DFT results

cubic TaRuAs [F-43m], biaxially strained by +3% in the (111) plane; r2SCAN meta-GGA; a-axis lattice constant 6.009 Å; ρ_calc 10.95 g/cm³; mean nearest-neighbour distance 2.542 Å; minimum first-shell distance around Ta 2.535 Å; longest Ta bond length in the first coordination shell 2.624 Å; lattice strain perpendicular to the (111) planes -2.636 %
rhombohedral Ta₂GaC [R-3m]; r2SCAN meta-GGA; a-axis lattice constant 3.122 Å; length of lattice vector c 20.43 Å; ρ_calc 12.82 g/cm³; mean nearest-neighbour distance 2.336 Å [experiment: Ta2GaC (P63/mmc): density 13.01 g/cm³ (X-ray diffraction)]
CaNi4O8 [R-3m], +1% biaxial strain in the (0001) plane; r2SCAN meta-GGA; a-axis lattice constant 5.714 Å; length of lattice vector c 16.58 Å; ρ_calc 4.281 g/cm³; mean nearest-neighbour distance 1.927 Å; minimum first-shell distance around Ca 2.366 Å; longest Ca bond length in the first coordination shell 2.366 Å
ZrBr4 [P2/c]; HSE06+D3; a-axis lattice constant 6.887 Å; b-axis lattice constant 8.063 Å; length of lattice vector c 6.617 Å; ρ_calc 3.909 g/cm³; mean nearest-neighbour distance 2.543 Å; β (conventional cell) 108.2 degrees [experiment: ZrBr4 (cubic, Pa-3): density 3.98 g/cm³ (298 K)]
tetragonal BeCdSn₂Bi₄ [I-4]; r2SCAN meta-GGA; a-axis lattice constant 6.474 Å; length of lattice vector c 13.14 Å; ρ_calc 7.206 g/cm³; mean nearest-neighbour distance 2.691 Å
rhombohedral Rb₃NbSeTe₃ [R3m]; r2SCAN meta-GGA; a-axis lattice constant 12.62 Å; length of lattice vector c 7.332 Å; ρ_calc 3.996 g/cm³; mean nearest-neighbour distance 2.851 Å; minimum first-shell distance around Se 2.371 Å; longest Se bond length in the first coordination shell 2.371 Å
orthorhombic AsF₃ [Pna2₁], under an applied pressure of 4.5 GPa; r2SCAN+D3(BJ); a-axis lattice constant 6.346 Å; b-axis lattice constant 4.770 Å; length of lattice vector c 6.836 Å; ρ_calc 4.234 g/cm³; mean nearest-neighbour distance 1.755 Å; minimum first-shell distance around As 1.751 Å
monoclinic Mg₂Cd₄TeSSe₄ [C2/m], biaxially strained by -2.25% in the (001) plane; r2SCAN meta-GGA; a-axis lattice constant 6.786 Å; b-axis lattice constant 11.75 Å; length of lattice vector c 7.009 Å; ρ_calc 6.113 g/cm³; mean nearest-neighbour distance 2.730 Å; minimum first-shell distance around Se 2.729 Å
In3Al2Sb2As3 [R3m], +1% uniaxial strain along [1-100]; r2SCAN meta-GGA; a-axis lattice constant 4.360 Å; length of lattice vector c 53.05 Å; ρ_calc 4.977 g/cm³; mean nearest-neighbour distance 2.598 Å; minimum first-shell distance around Sb 2.657 Å; longest Sb bond length in the first coordination shell 2.835 Å
Nb2AsP [Cm]; r2SCAN meta-GGA; a-axis lattice constant 12.09 Å; b-axis lattice constant 3.394 Å; length of lattice vector c 6.808 Å; ρ_calc 7.220 g/cm³; mean nearest-neighbour distance 2.559 Å; β (conventional cell) 106.2 degrees
WC-type RuB; r2SCAN meta-GGA; a-axis lattice constant 2.861 Å; length of lattice vector c 2.846 Å; ρ_calc 9.211 g/cm³; mean nearest-neighbour distance 2.180 Å [experiment: a = 2.851, c = 2.855 Å (experimental value quoted from the source's ref. 10)]
GaAlB2N4 [Pm], -1.5% biaxial strain in the (010) plane; r2SCAN meta-GGA; a-axis lattice constant 4.553 Å; b-axis lattice constant 2.849 Å; length of lattice vector c 4.963 Å; ρ_calc 4.497 g/cm³; mean nearest-neighbour distance 1.654 Å; minimum first-shell distance around N 1.527 Å
monoclinic K₂ThCu₂S₄ [C2/m], under an applied pressure of 4.5 GPa; HSE06 hybrid DFT; a-axis lattice constant 14.22 Å; b-axis lattice constant 3.937 Å; length of lattice vector c 7.320 Å; ρ_calc 4.877 g/cm³; mean nearest-neighbour distance 2.564 Å; minimum first-shell distance around S 2.344 Å [experiment: K2ThCu2S4 (C2/m): a = 14.522, b = 4.026, c = 7.566 Å (on the paper's own axes)]
monoclinic BeHgS₂ [Cm], biaxially strained by +1.5% in the (001) plane; r2SCAN meta-GGA; a-axis lattice constant 12.62 Å; b-axis lattice constant 3.761 Å; length of lattice vector c 6.705 Å; ρ_calc 5.783 g/cm³; mean nearest-neighbour distance 2.227 Å; minimum first-shell distance around Hg 2.521 Å
Pt5InGe [P4/mmm]; r2SCAN meta-GGA; a-axis lattice constant 3.991 Å; length of lattice vector c 7.182 Å; ρ_calc 16.88 g/cm³; mean nearest-neighbour distance 2.604 Å
trigonal Hf₃Zr₂S₆Se₄ [P3m1], under an applied pressure of 0.5 GPa; r2SCAN+D3(BJ); a-axis lattice constant 3.687 Å; length of lattice vector c 29.64 Å; ρ_calc 5.835 g/cm³; mean nearest-neighbour distance 2.588 Å; minimum first-shell distance around Zr 2.551 Å; longest Zr bond length in the first coordination shell 2.681 Å
B1 PbS; DFT (PBEsol); a-axis lattice constant 5.903 Å; ρ_calc 7.727 g/cm³; mean nearest-neighbour distance 2.951 Å; minimum first-shell distance around S 2.951 Å; longest S bond length in the first coordination shell 2.951 Å [experiment: a = 5.94 Å (cubic), density 7500 kg/m³ (cubic, 299 K)]
monoclinic Ge₂SSe₃ [C2]; r2SCAN meta-GGA; a-axis lattice constant 10.97 Å; b-axis lattice constant 5.948 Å; length of lattice vector c 5.848 Å; ρ_calc 4.208 g/cm³; mean nearest-neighbour distance 2.303 Å; β (conventional cell) 121.1 degrees
CaN2Cl2 [C2/m], +0.8% biaxial strain in the (001) plane; HSE06+D3; a-axis lattice constant 7.164 Å; b-axis lattice constant 4.134 Å; length of lattice vector c 9.134 Å; ρ_calc 1.725 g/cm³; mean nearest-neighbour distance 2.095 Å; minimum first-shell distance around N 1.102 Å
trigonal Ga₈N₅P₃ [P3m1]; r2SCAN meta-GGA; a-axis lattice constant 3.430 Å; length of lattice vector c 22.58 Å; ρ_calc 5.203 g/cm³; mean nearest-neighbour distance 2.045 Å
Nb2O5 [C2/m], +2% uniaxial strain along [001]; r2SCAN meta-GGA; a-axis lattice constant 8.403 Å; b-axis lattice constant 6.744 Å; length of lattice vector c 5.595 Å; ρ_calc 3.583 g/cm³; mean nearest-neighbour distance 1.853 Å; minimum first-shell distance around Nb 1.815 Å [experiment: unstrained Nb2O5 (phase not stated): density 4.47 g/cm³]
monoclinic Nb₂Pd [C2/m]; r2SCAN meta-GGA; a-axis lattice constant 4.293 Å; b-axis lattice constant 3.595 Å; length of lattice vector c 6.867 Å; ρ_calc 9.639 g/cm³; mean nearest-neighbour distance 2.782 Å; mean Pd–neighbor distance (12 nearest neighbors) 2.867 Å
wurtzite-derived BeSiN₂, biaxially strained by +0.8% in the (001) plane; r2SCAN meta-GGA; a-axis lattice constant 5.010 Å; b-axis lattice constant 5.787 Å; length of lattice vector c 4.662 Å; ρ_calc 3.199 g/cm³; mean nearest-neighbour distance 1.750 Å; minimum first-shell distance around Be 1.772 Å [experiment: BeSiN2 (Pna21): a = 4.977, b = 5.747, c = 4.674 Å (diffraction, on the paper's own axes); unstrained BeSiN2 (Pna21): density 3.24 g/cm³ (298 K, X-ray)]
SbGa3Se4Te2 [Cm]; HSE06 hybrid DFT; a-axis lattice constant 13.53 Å; b-axis lattice constant 3.986 Å; length of lattice vector c 13.20 Å; ρ_calc 4.921 g/cm³; mean nearest-neighbour distance 2.461 Å; β (conventional cell) 121.2 degrees